AlNi₂LiO₄ in Cmmm, orthorhombic by r²SCAN -> volume 8.6 Å³ per atom
ZnCu₂SiTe₄ in Pmn2₁, orthorhombic by r²SCAN -> volume 26.6 Å³ per atom
La₂GeI₂ in R-3m, rhombohedral by r2SCAN+rVV10 -> volume 37.6 Å³ per atom [expt.: volume 37.51 Å³/atom (diffraction)]
Bi₄O₅Se in P-1, triclinic by PBEsol -> volume 17.6 Å³ per atom
Rb3Co4O8 in C2 by r2SCAN+U -> volume 17.2 Å³ per atom
YbHfO3 in R3c by r²SCAN -> volume 13.1 Å³ per atom
EuSiO₃ in P2₁2₁2₁, orthorhombic by PBE -> volume 14.7 Å³ per atom
BiCa₃BO₃ in P6₃/mmc, hexagonal by PBE -> volume 19.0 Å³ per atom
PaRbS₃ in C2/m, monoclinic by r²SCAN -> volume 30.4 Å³ per atom
ZrP₂ in Pnma, orthorhombic by r²SCAN -> volume 16.8 Å³ per atom [expt.: volume 16.69 Å³/atom (diffraction)]
TaU₂C₃ in R-3m, rhombohedral by r²SCAN -> volume 13.4 Å³ per atom
LaAuSb2 in P4/nmm by PBE -> volume 26.6 Å³ per atom [expt.: volume 25.66 Å³/atom (diffraction)]
Mn2Rh3TiTe3 in Imm2 by r2SCAN+rVV10 -> volume 19.2 Å³ per atom
WCdSr₂O₆ in C2/m, monoclinic by r²SCAN -> volume 13.7 Å³ per atom
ReMnF₆ in R-3, rhombohedral by r2SCAN+U -> volume 14.1 Å³ per atom
TlAuHfSe3 in Cmcm by r²SCAN -> volume 26.1 Å³ per atom
PbO₂ in Pnma, orthorhombic by r2SCAN+rVV10 -> volume 14.0 Å³ per atom [expt.: PbO2 (P42/mnm): volume 13.88 Å³/atom (diffraction)]
Ru₅Li₄Ge₃ in P3m1, trigonal by r²SCAN -> volume 12.8 Å³ per atom
LaCsTe₂ in R-3m, rhombohedral by r²SCAN -> volume 43.9 Å³ per atom
CrFe₄O₈ in Cm, monoclinic by r2SCAN+U -> volume 11.3 Å³ per atom
LuB₁₂ in Fm-3m, cubic by PBE -> volume 8.0 Å³ per atom
Cd₃Sr₄Si₅ in P-6m2, hexagonal by r²SCAN -> volume 26.0 Å³ per atom
GaNaO₂ in R-3m, rhombohedral by r²SCAN -> volume 10.2 Å³ per atom [expt.: GaNaO2 (Pna21): volume 13.12 Å³/atom (diffraction)]
Cd₄KP₃ in R-3m, rhombohedral by r²SCAN -> volume 24.5 Å³ per atom [expt.: volume 24.20 Å³/atom (200 K, diffraction)]
VK₂O₃ in Cmcm, orthorhombic by r2SCAN+U -> volume 15.4 Å³ per atom
Pd₂KO₃ in R-3m, rhombohedral by r2SCAN+rVV10 -> volume 16.3 Å³ per atom [expt.: volume 16.66 Å³/atom (293 K, diffraction)]
Ni₂OsC₆N₆ in P-31m, trigonal by PBEsol -> volume 12.5 Å³ per atom
Ir₅Mn₃Nb₂ in P4/m, tetragonal by PBE -> volume 14.6 Å³ per atom
FeReO5 in Cmc21 by r2SCAN+U -> volume 17.1 Å³ per atom
2H-CuFeO2 in P63/mmc by r²SCAN -> volume 11.3 Å³ per atom [expt.: volume 11.42 Å³/atom (diffraction)]
Y₂LuH₄ in P-3m1, trigonal by r²SCAN -> volume 14.5 Å³ per atom
Li₂P₂S₆ in Pnnm, orthorhombic by r²SCAN -> volume 21.6 Å³ per atom [expt.: Li2P2S6 (C2/m): volume 20.67 Å³/atom (diffraction)]